First-principles data

[PET-OMat-S (machine-learned potential)] PbCd2ZnSe4 (P1, #1): formation energy from the elements = -0.54 eV atom⁻¹
[PBEsol] ScPt6Cd (P4/mmm), on the lattice of ScPt6Zn: bulk elastic modulus = 275 GPa
[PET-OMat-S (machine-learned potential)] CoPtNi4 (Pm, #6): formation energy from the elements = -0.02 eV atom⁻¹
[PET-MAD-S 1.6 (machine-learned potential)] Lu3Sb2Te (P63/mmc, #194): lowest optical phonon frequency at Γ (imaginary shown as negative) = 35.72 1/cm
[LAK] Ba3ZrTi2O9 (Amm2, #38), -1% (001) biaxial strain: effective mass of electrons = 0.71 m_0
[PET-OMat-S (machine-learned potential)] VB3 (R-3m, #166): formation energy from the elements = -0.45 eV atom⁻¹
[HISS] C4O2S4 (P21/c, #14), pressure: 0.5 GPa: calculated minimum vertical band gap = 3.927 eV, hole conductivity effective mass (directional harmonic mean) = 3.659 m_0
[HSE06] NpH3 (P-3m1), +2.4% biaxial strain in the (0001) plane: calculated band gap E_g = 0.00 eV
[PBEsol] LaZrN2 (P4/mmm, #123): elastic Debye temperature θ_D = 517.6 K
[PET-OMat-S (machine-learned potential)] Ti2Fe7 (Fmmm, #69): lowest optical phonon frequency at Γ (imaginary shown as negative) = 80.79 1/cm
[MACE-MPA-0 (machine-learned potential)] In2SiO5 (Pnma, #62): average volume per atom = 13.9 Å³ per atom
[Stillinger-Weber (force field)] lonsdaleite elemental silicon, +2.25% [11-20]/[0001] shear strain: energy difference ΔE with respect to the unstrained lattice = 1.386 meV/atom, stress in shear = 0.985 GPa
[PBEsol] Ta5Al (C2/m, #12), pressure: 9 GPa: N(E) within ~0.2 eV of E_F = 0.779 states/eV per atom
[LC-ωPBE] CuSO4 (copper sulphate) (C2/c, #15): largest single-site spin moment (m_max) = 0.767 μB [observed: CuSO4 (CuSO4 type, Pnma): ordered moment 0.8 μB (for Cu, neutron diffraction)]
[mBEEF] Ru3Pt2NiAl2 (P4/mmm, #123): calculated band gap E_g = 0.00 eV
[PBEsol+SOC] Sc6Ru4FeCo (P4/mmm, #123), +3% strain along [100], no Poisson relaxation: N(E) within ~0.4 eV of E_F = 0.930 states/eV per atom, largest single-site spin moment (m_max) = 1.937 μB, magnitude of the largest atomic orbital magnetic moment = 0.087 μB
[PBEsol] In2SnO (P63/mmc) (remark: without LO-TO splitting): highest Γ-point phonon frequency = 155 1/cm
[LDA] Hf3STe5 (P3m1): N(E) within ~0.2 eV of E_F = 0.269 states/eV per atom
[LDA] GaSb (gallium(III) antimonide) (remark: doubtful: it includes the strain energy of another functional's geometry): E − E_WZ = -12.01 meV/atom
[PBEsol+DMFT] Ni2Cu (Immm): largest lasting magnetic moment of any d shell in the paramagnetic regime = 0.311 μB, maximum short-time (τ = 0) d-shell moment = 1.015 μB, effective mass enhancement = 2.249
[PBEsol] HgBe4S5 (I-4, #82): formation energy from the elements = -0.88 eV atom⁻¹
[PBEsol] Ba2SrScO6 (Fm-3m, #225): average volume per atom = 16.5 Å³ per atom
[PBEsol] CaFeOTe (Cmcm, #63): magnetic moment per atom = 0.00 μB per atom
[PET-OMat-S (machine-learned potential)] TiNb5C3 (R3, #146): bulk elastic modulus = 200 GPa
[rev-vdW-DF2] ordered NiSe1.5S0.5 (C2/m, #12), -0.75% (010) biaxial strain: N(E) within ~0.4 eV of E_F = 0.500 states/eV per atom, energy difference ΔE with respect to the unstrained lattice = 0.931 meV/atom, mean in-plane normal stress in the tension-positive convention = -1.032 GPa
[r2SCAN+SOC] Sc3CoPt2 (P4/mmm, #123): N(E) within ~0.2 eV of E_F = 0.418 states/eV per atom, largest single-site spin moment (m_max) = 1.401 μB, magnitude of the largest atomic orbital magnetic moment = 0.043 μB
[PBEsol] CsTlLi2Br4 (I-42m): static ε_r = 11.4
[MACE-MPA-0 (machine-learned potential)] ReFeGe (P63/mmc, #194): C44 = 19.96 GPa, VRH Poisson's ratio = 0.420, polycrystalline longitudinal elastic wave velocity v_l = 4.879 km/s, transverse elastic wave velocity in the polycrystal = 1.808 km/s, elastic Debye temperature θ_D = 257.5 K
[HSE06] UFe3B2 (P6/mmm, #191), +1.5% (0001) biaxial strain: energy difference ΔE with respect to the unstrained lattice = 9.349 meV/atom, mean in-plane normal stress in the tension-positive convention = 9.418 GPa
[PBEsol+DMFT] La2Cu2O5 (Pbam), +2.4% biaxial strain in the (001) plane: largest lasting magnetic moment of any d shell in the paramagnetic regime = 0.781 μB, maximum short-time (τ = 0) d-shell moment = 0.921 μB
[PBE0] Cu2GaAlO4 (P-3m1), -0.8% biaxial strain in the (0001) plane: calculated band gap E_g = 3.25 eV [observed: unstrained CuAl0.5Ga0.5O2 (alloy, R-3m): band gap 2.84 eV (optical absorption)]
[r2SCAN] Cu5Ni3 (Cmmm): average volume per atom = 11.0 Å³ per atom